We ran LDA on BiSc$_{3}$SeTe$_{5}$ in Cm, no. 8 and found that its atomic volume is 28 Å3/atom.

We ran r2SCAN+D3(BJ) on orthorhombic silicon diphosphide in Pbam, no. 55 and found that its atomic volume is 20 Å3/atom. Experiment gives SiP2 (Pa-3) a volume of 15.36 Å³/atom (diffraction).

When Mg$_{2}$SO in P4/mmm, no. 123 (+0.5% biaxial strain in the (001) plane) is calculated with PBEsol, the length of lattice vector a is 3.418 Å and the unit-cell parameter c is 4.744 Å.

When Al4As2PSb in Pm is calculated with PBE, the density ρ is 3.493 g/cm^3, the average distance from each atom to its closest neighbor is 2.468 Å, the length of lattice vector a is 7.101 Å, the lattice parameter b is 4.101 Å, the unit-cell parameter c is 7.109 Å and the angle β between the conventional lattice vectors a and c is 109.4 deg.

When ordered Ge$_{0.5}$Si$_{0.5}$O$_{2}$(100) surface in Cmmm, no. 65 (15.2 Å thick) is calculated with r2SCAN, the calculated min. direct gap is 3.558 eV.

When GaInO$_{3}$(10$\bar{1}$1) surface in R$\bar{3}$, no. 148 (8.6 Å thick) is calculated with HSE06@PBE, the ionisation energy is 7.8 eV.

When a sheet of WMoSeTe3 in Pm (3 layers) is calculated with rev-vdW-DF2, the average distance from each atom to its closest neighbor is 2.640 Å, the out-of-plane distance between the outermost atoms is 17.67 Å and the avg. interlayer spacing is 6.980 Å.

We ran LDA on a sheet of bismuth telluride in R$\bar{3}$m, no. 166 (3-layer) and found that its hole effective mass (harmonic mean over directions) is 1.106 m_0.